PBEsol+DMFT predicts that Pd7Zn [Fm-3m] (on the lattice of Au7Zn) has a largest persistent d-electron local moment in the paramagnet of 0.107 μB, a maximum short-time (τ = 0) d-shell moment of 0.684 μB and a quasiparticle mass enhancement factor m*/mb of 1.227.
r²SCAN gives Al1 Au1 Nb1 [P6̄m2, no. 187] a density of states within about 0.2 eV of the Fermi energy of 0.597 states/eV per atom, a ⟨vF⟩ of 2.888 10⁵ m/s, a polarization-averaged intraband plasma energy of 3.034 eV, a basal-plane Drude plasma energy ħω_p of 3.149 eV, an unscreened plasma frequency along c of 2.789 eV and a product of resistivity and electron mean free path, averaged over directions of 16.82 10⁻¹⁶ Ω m².
HSE predicts that Hg2 Mg1 Te3 [Cmc2₁, no. 36] has a ΔEf of -0.52 eV atom⁻¹.
DFT-LDA gives Cr1 Se8 V3 [P3̄m1, no. 164] (remark: doubtful: it includes the strain energy of another functional's geometry) a ΔEf of -0.58 eV atom⁻¹.
LC-ωPBE gives Cd1 Cu2 Se4 Si1 [I4̄2m, no. 121] a calculated direct gap Eg,dir of 6.373 eV, a modulus of rigidity (Hill average) of 29.64 GPa, a Hill-averaged Young's modulus of 78.54 GPa, a C11 of 104.0 GPa, a C12 of 66.10 GPa and a C13 of 60.68 GPa.
PET-MAD-S 1.6 (machine-learned potential) predicts that At6 Cs4 K1 Na1 [C2/m, no. 12] (remark: doubtful: it relaxed to a cell whose proportions differ from the given one's by over 8%) has a ΔEf of -1.54 eV atom⁻¹.
TPSS gives Re1 Si1 Ta1 [P6̄2m, no. 189] a density of states within about 0.2 eV of the Fermi energy of 0.661 states/eV per atom.
HSE gives Zn4S2SeTe [Amm2] a D_calc of 4.827 g/cm^3, an avg. NN distance rNN of 2.416 Å, a lattice parameter a of 4.020 Å, a lattice constant b of 8.036 Å, a length of lattice vector c of 11.34 Å and an average nearest-neighbor distance at the 4-coordinate Zn site of 2.462 Å.
r²SCAN predicts that Ge1 Mg4 Mn4 Si3 [I4mm, no. 107] (remark: not the ground state) has a net spin moment of 0.83 Bohr magnetons per atom.
WC gives Al1 H2 K1 [Cmcm, no. 63] a volume of 18.8 Å³/atom.
r²SCAN predicts that Ta2Au [Fmmm] has a lowest zone-center optical phonon frequency (negative if imaginary) of 67.34 cm-1.
GGA-PBEsol gives Mo1 O5 Sr2 [C2, no. 5] (at 6 GPa) (remark: without LO-TO splitting) a highest phonon wavenumber at q = 0 (without LO–TO splitting) of 809 cm-1.
DFT-LDA gives MgLaAu2Zn2 [P-3m1] a ΔEf of -0.57 eV atom⁻¹.
HISS predicts that Hf1 Ni3 [Pm3̄m, no. 221] has an isotropic Poisson ratio (VRH) of 0.294, a longitudinal wave velocity of the polycrystalline aggregate of 5.302 km/s, a polycrystalline transverse sound velocity of 2.865 km/s and a θD from the mean sound velocity of 410.4 K.
optB88-vdW gives Br6 Cd1 Ti1 [R3̄, no. 148] a ΔEf of -1.32 eV atom⁻¹.
HSE gives Ga1 Mo1 Ni2 [P4/mmm, no. 123] a volume of 12.3 Å³/atom.
GGA-PBEsol gives B19 WIr [Pmma] (+0.75% biaxial strain in the (100) plane) a volume of 14.9 Å³/atom. Experimentally, unstrained WIr (Pmma) has a volume of 14.78 Å³/atom (diffraction).
HSE gives Al2 S2 Te1 [I4₁md, no. 109] a C33 of 53.40 GPa, a C44 of 22.80 GPa, a Γ-point frequency of the computational cell's topmost phonon branch of 482.1 cm-1, an isotropic Poisson ratio (VRH) of 0.207, a longitudinal wave velocity of the polycrystalline aggregate of 4.274 km/s and a polycrystalline transverse sound velocity of 2.597 km/s.
HSE predicts that Mg2 Na2 P1 Sb1 [P4mm, no. 99] has a calculated band-gap energy of 1.46 eV.
GGA-PBEsol gives Ni1 Si1 Zn2 [P6₃/mmc, no. 194] a volume of 13.0 Å³/atom.
HSE12s gives Ag1 In2 [Fm3̄m, no. 225] a calculated band-gap energy of 0.00 eV. In experiments on Ag1 In2 (C16, I4/mcm), the band gap is 0 eV (a metal, no gap).
DFT-LDA predicts that MgLa2Al7 [P-4m2] has a ΔEf of -0.33 eV atom⁻¹.
r²SCAN gives Cl8 Cu1 Pd1 Sr2 [Fmmm, no. 69] (remark: not the ground state) a volume of 25.3 Å³/atom.
r²SCAN0 predicts that As1 Ni1 Sc1 [F4̄3m, no. 216] has a calculated band-gap energy of 1.42 eV.